DFT results

KGeON (Pca2_1, no. 29); HSE06; theoretical band gap 4.47 eV
Sb2AsS2 (C2/m, no. 12); HSE06; theoretical band gap 0.64 eV
ZB gallium arsenide; HSE06; theoretical band gap 1.36 eV; vs experiment: band gap = 1.42 eV (300 K, bulk)
low-temperature Mn4Al11; r2SCAN; theoretical band gap 0.00 eV
Sr6Ga3O (Cmc2_1, no. 36); r2SCAN; theoretical band gap 0.00 eV
spinel MgRh2O4 (Fd-3m, no. 227); HSE06; theoretical band gap 3.10 eV
KSrCeSbO6 (F-43m); HSE06; theoretical band gap 3.95 eV
C22H4O2F8 (P-1); HSE06+D3; theoretical band gap 2.77 eV
lithium barium phosphate (LiBaPO4) (P6_3, no. 173); HSE06; theoretical band gap 6.47 eV
Fe2BiO (I41/amd); HSE06; theoretical band gap 0.00 eV
YBi(BO3)2 (R-3, no. 148); HSE06; theoretical band gap 5.16 eV
CdBe2Se3 (Fdd2, no. 43); r²SCAN+rVV10; theoretical band gap 2.92 eV
lead polonide (PbPo) (Fm-3m, no. 225); r²SCAN+rVV10 (remark: without spin-orbit coupling); theoretical band gap 0.58 eV
CaAl2Si2-type BaMg2As2; HSE06; theoretical band gap 1.68 eV
RbBiS2 (R-3m, no. 166); HSE06; theoretical band gap 2.06 eV; vs experiment: band gap = 1.36 eV (300 K, thermal gap)
dolomite calcium magnesium carbonate (R-3, no. 148); r2SCAN; theoretical band gap 5.87 eV
K3VO4 (Fmm2), no spin; HSE06; theoretical band gap 5.56 eV
CaCrP2O7 (P-1); HSE06; theoretical band gap 4.60 eV
Sr2Sn3O8 (P6_3mc, no. 186); HSE06; theoretical band gap 3.65 eV
half-Heusler ScNiBi (F-43m); HSE06; theoretical band gap 0.26 eV
Al2IrO6 (Pnnm); r2SCAN; theoretical band gap 0.28 eV
rock-salt cerium monoxide, without spin polarization; r2SCAN; theoretical band gap 0.00 eV
Th3Bi2N2 (I4/mmm, no. 139); HSE06; theoretical band gap 0.00 eV
IrGe2 (Fm-3m, no. 225); r2SCAN; theoretical band gap 0.00 eV
Li2BeSiS4 (I-4, no. 82); r2SCAN; theoretical band gap 3.66 eV
Rb2CdF4 (I4/mmm, no. 139); HSE06; theoretical band gap 5.89 eV
trititanium pentoxide (Ti3O5) (C2/m, no. 12); r2SCAN; theoretical band gap 0.00 eV; vs experiment: band gap = 0.14 eV
olivine-type calcium orthogermanate; HSE06; theoretical band gap 5.46 eV
Y2Co3P4 (Cmce, no. 64); r2SCAN; theoretical band gap 0.00 eV
YAgO2 (R-3m, no. 166); r2SCAN; theoretical band gap 2.86 eV
MnRh2O4 (Fd-3m, no. 227); HSE06; theoretical band gap 2.76 eV
ordered SnTe0.25Se0.75 (Pm, no. 6); HSE06; theoretical band gap 0.86 eV